First-principles data

HSE06@PBE predicts that SnSi5Ge6 (C2) (-1% biaxial strain parallel to (010)) has a calculated E_gap of 0.9 eV.
WC predicts that Pb2SnNb3O9 (P4/mmm) has an electronic density of states near the Fermi level (within about 0.4 eV) of 0.346 states/eV per atom.
r²SCAN gives chalcopyrite CuGaSe2 (3 GPa) a lowest ω_opt(Γ) (< 0 if imaginary) of 62.13 cm-1.
PBE gives Hf3ZrNb2N6 (P3m1) (-1.2% biaxial strain parallel to (0001)) (remark: doubtful) a ΔE vs. the undeformed cell of 3.807 meV atom⁻¹.
r²SCAN gives Y2GeSiO7 (Pm) a calculated E_gap of 4.7 eV.
EAM (force field) predicts that TiMo (Pm-3m) has a Voigt–Reuss–Hill shear modulus of 85.56 GPa, an aggregate Young's modulus Y (VRH) of 221.2 GPa, an elastic constant C11 of 265.4 GPa, an elastic constant C12 of 134.1 GPa, an elastic constant C44 of 102.1 GPa and a Poisson's ratio (Voigt–Reuss–Hill average) of 0.293.
PET-OMAD-S (machine-learned potential) gives hcp Pd (P63/mmc) (remark: without LO-TO splitting) a highest phonon wavenumber at q = 0 (without LO–TO splitting) of 225 cm-1.
GW (G0W0 from PBE) predicts that Zn2SSe (P-4m2) has a calculated E_gap of 2.5 eV.
PBE predicts that ScMnO3 (R-3c) has a net magnetic moment μ of 0.8 μ_B/atom.
PBEsol gives zinc-blende NiN an elastic Debye temperature θ_D of 347.6 K.
PBEsol predicts that fcc Rh (5 GPa) has a lattice parameter along the a axis of 3.759 Å, a density of 12.87 g/cc, a mean NN distance of 2.658 Å, a smallest first-neighbour distance of rhodium of 2.658 Å, a maximum first-shell bond length around rhodium of 2.658 Å and a ΔV/V of -1.608 %. In experiments on Rh (cF4, Fm-3m) at ambient pressure, a = 3.804 Å. In experiments on Rh (fcc, Fm-3m) at ambient pressure, the density is 12.4 g/cm³ (298 K).
MACE-MPA-0+D3(BJ) (machine-learned potential) predicts that ZrGeO4 (P21/c) (remark: without LO-TO splitting) has a highest phonon wavenumber at q = 0 (without LO–TO splitting) of 752 cm-1. Experimentally, ZrGeO4 (I41/a) has a highest zone-centre phonon of 802 cm⁻¹ (powder, Raman spectroscopy).